Calculated properties

Formula, Space group, System, Method, Remark, Calculated band gap [eV], observed
MgZnTe2, P-4m2, on the lattice of CdZnTe2, DFT-LDA, -, 1.4, -
V2GeO4F2, Pnma, -2% biaxial strain in the (100) plane, HSE06 hybrid DFT, "doubtful: the cells may differ in a second way, such as a distortion that only some of them made, so their differences needn't come from the stated change", 2.7, -
Zn5CdO6, P3m1, -1.5% (0001) biaxial strain, HSE06@PBE, -, 1.7, -
ordered CdTe0.25S0.75, P-43m, "uniaxial ε_[111] = +2.4%, ε⊥ = 0", HSE06 hybrid DFT, -, 1.4, -
MgSiO3, C2/m, -, HSE06@PBE, -, 6.3, "MgSiO3 (enstatite, Pbca): band gap 8.8 eV (300 K, normal-incidence specular reflectance)"
ordered MgSe0.75Te0.25, P3m1, "uniaxial ε_[1-100] = +1.6%, ε⊥ = 0", HSE06@PBE, -, 2.4, -
SiZrO4, P-4m2, at p = 3 GPa, revPBE, -, 2.2, "SiZrO4 (body-centred tetragonal, I41/amd) at ambient pressure: band gap 6.5 eV (approximate experimental value)"
WTeO6, P4mm, -, HSE06@PBE, -, 1.9, -
MoSn2S6, C2/m, -, LDA (VWN), -, 0.0, -
AgRuWTi, P4mm, at the lattice parameters of TiWRuCu, DFT (PBE), -, 0.0, -
Sc2In3AlN6, Cm, -2.4% biaxial strain in the (001) plane, DFT (PBE), -, 1.3, -
h-BN, P6_3/mmc, at p = 1.5 GPa, rev-vdW-DF2, -, 3.3, "BN (hexagonal, P63/mmc) at ambient pressure: band gap 5.9 eV"
Al2GaN3, P3m1, -, DFT (PBE), -, 2.8, "Al2GaN3 (alloy, P63mc): band gap 4.87 eV (film, optical transmittance and reflectance)"
YBe2N2Cl, P-6m2, at the lattice parameters of Be2ScN2Cl, HSE06 hybrid DFT, -, 1.6, -
InAlPAs, R3m, +2% biaxial strain in the (10-10) plane, RPBE, -, 0.6, -
ordered Si0.5Ge0.5, P-6m2, uniaxially strained by -1% along [11-20], HSE06 hybrid DFT, -, 0.9, "Si0.5Ge0.5 (alloy, amorphous): optical gap 1.43 eV (film, hydrogenated a-Si,Ge:H, about 50 at.% Ge, magnetron sputtered, Tauc plot)"